First-principles data

With r2SCAN+rVV10, we obtain for Ca₂ThI₆ (P3m1) a volume of 38.7 Å³ per atom.

With PBE, we obtain for La₂WO₆ (I4̄2m) a volume of 16.9 Å³ per atom. In experiments on La2WO6 (Pmn21), the volume is 15.04 Å³/atom (298 K, diffraction).

With r2SCAN+rVV10, we obtain for strontium copper tungstate (I4/m) a magnetic moment of 0.00 μB per atom.

With r²SCAN, we obtain for Y₃Sn₂Si (C2/m) a volume of 25.6 Å³ per atom.